Simulation summary

Calculations on Mo2WC2O2 (R-3m) with DFT-r2SCAN yield a theoretical energy gap of 0.00 eV. With r²SCAN+rVV10, we obtain for FeMgLaCaO6 (Pc) a bulk modulus B of 163 GPa. With DFT-r2SCAN, we obtain for Nb4Mg5O15 (P1) an E_form of -2.95 eV atom⁻¹. Calculations on Mg2Li4SiTe2 (P-3m1) with DD-r²SCANH with spin-orbit coupling yield a DD-r²SCANH direct–fundamental gap difference Eg,dir − Eg of 1.14 eV. With DFT-r2SCAN, we obtain for tellurium dioxide (P2_1/c) a volume per atom of 15.9 A^3/atom. Experiment gives TeO2 (P41212) a volume of 14.66 Å³/atom (diffraction). Calculations on Mg3TeSe2 (Cmcm) with r²SCAN+rVV10 yield a G of 36 GPa and a tensile modulus of 90 GPa. Calculations on K2SnTe5 (I4/mcm) with G0W0 with spin-orbit coupling yield a theoretical energy gap of 1.05 eV. Calculations on InPtBa (Pnma) with r²SCAN+rVV10 yield a volume per atom of 26.1 A^3/atom.